As2Sb2Te3 (R-3m)
functional: rVV10
remark: without LO-TO splitting
highest zone-center phonon: 194 cm⁻¹

MgAl2Se4 (R-3m)
functional: DFT-LDA
remark: doubtful: it includes the strain energy of another functional's geometry
formation energy: -0.94 eV per atom

In3GaP4 (Amm2)
functional: GLLB-SC
hole mass (harmonic mean over directions): 0.210 m_e

GaScAl2N4 (I-4m2)
functional: r2SCANh
theoretical smallest direct gap: 3.248 eV

GaAlO3 (Cmc2_1)
functional: HSE12
theoretical smallest direct gap: 5.493 eV
median energy of the optical transitions: 13.76 eV
experiment: GaAlO3 (alloy, R-3c): band gap = 6.45 eV (film, XPS energy-loss onset)

ZrTaSn2S8 (P2/m), keeping the ZrTaSn2Se8 lattice
functional: HSE06+D3(BJ)
density of states within about 0.4 eV of the Fermi level: 0.149 states/eV per atom

Ba2CoZnO2S2 (P3m1), under biaxial strain of +3.6% in the (0001) plane
functional: PBEsol+SOC
largest spin moment on one atom: 2.351 μB
largest orbital moment on one atom, in size: 0.185 μB

Pb4CdSe5 (I4/mmm)
functional: MACE-MPA-0 (machine-learned potential)
lowest optical phonon at the zone centre (negative if imaginary): -53.38 cm⁻¹

Sn2Te3 (R-3m)
functional: r2SCAN+rVV10
volume: 31.9 Å³ per atom

HfMn2P2 (I4/mmm)
functional: r2SCAN meta-GGA
volume: 12.9 Å³ per atom

TiAl3-type VPt3, under biaxial strain of +1.5% in the (100) plane
functional: r2SCAN meta-GGA
lattice constant c: 8.030 Å
density: 17.65 g/cm³
mean distance to the nearest neighbour: 2.731 Å
shortest distance from Pt to its first shell of neighbours: 2.731 Å
longest distance from Pt to its first shell of neighbours: 2.818 Å
strain normal to the (100) plane: -1.652 %
experiment: unstrained VPt3 (I4/mmm): a = 3.861, c = 7.824 Å (diffraction)

1T-PtSe2 (P-3m1), +1% [11-20] uniaxial strain
functional: HSE06+D3(BJ)
theoretical band gap: 0.00 eV
experiment: PtSe2 (1T, P-3m1): band gap = 0.62 eV (film, bilayer, scanning tunneling spectroscopy)

VMo2S4 (C2/m), +1.2% [001] uniaxial strain
functional: DFT (PBEsol)
longest distance from S to its first shell of neighbours: 2.557 Å
mean transverse strain: -0.332 %

C4H4TlI3N2 (P-1), P = 4 GPa
functional: HSEsol
theoretical smallest direct gap: 2.293 eV

CH4N2Se (Pmc2_1), P = 1 GPa
functional: HSE06+D3
theoretical band gap: 3.92 eV

HfTi3Sn2 (P3m1)
functional: PET-MAD-S 1.6 (machine-learned potential)
shear modulus (Hill average): 57.40 GPa
Young's modulus (Hill average): 147.7 GPa
highest zone-centre vibration of the computed cell: 260.0 cm⁻¹
energy relative to the P-6m2 order: -37.83 meV/atom
Poisson's ratio (Hill average): 0.287
longitudinal speed of sound in a polycrystal: 4.850 km/s

HgSc4As4Se (R3m)
functional: BLYP
electron effective mass: 5.31 electron masses

RbBe4As3 (P4/mmm)
functional: PET-OMAD-S (machine-learned potential)
shear modulus (Hill average): 34.21 GPa
Young's modulus (Hill average): 83.30 GPa
elastic constant C11: 127.4 GPa
elastic constant C12: 12.07 GPa
elastic constant C13: 24.75 GPa
elastic constant C33: 73.70 GPa

Mg2AlSi2 (Immm), +1.6% uniaxial strain along [010], other dimensions held
functional: r2SCAN+D3(BJ)
density of states within about 0.2 eV of the Fermi level: 0.319 states/eV per atom
energy relative to the unstrained cell: 2.878 meV/atom
uniaxial stress, positive in tension: 2.942 GPa

α-cristobalite GeO2 (P41212)
functional: DD-RSH-CAM
theoretical smallest direct gap: 8.270 eV
experiment: GeO2 (rutile, P42/mnm): band gap = 4.68 eV

Ta2Au3 (I4/mmm), -1% [100] uniaxial strain
functional: r2SCAN meta-GGA
volume: 17.3 Å³ per atom

SrPd2SnP (I4mm)
functional: DFT (PBEsol)
volume: 20.1 Å³ per atom

In3Al4AsP6 (R3m)
functional: HSE06 hybrid DFT
theoretical smallest direct gap: 1.671 eV

MnS (I-4m2)
functional: HSE06 hybrid DFT
largest spin moment on one atom: 4.444 μB
experiment: MnS (α, Fm-3m): ordered moment = 5 μB (for Mn, low temperature, neutron diffraction)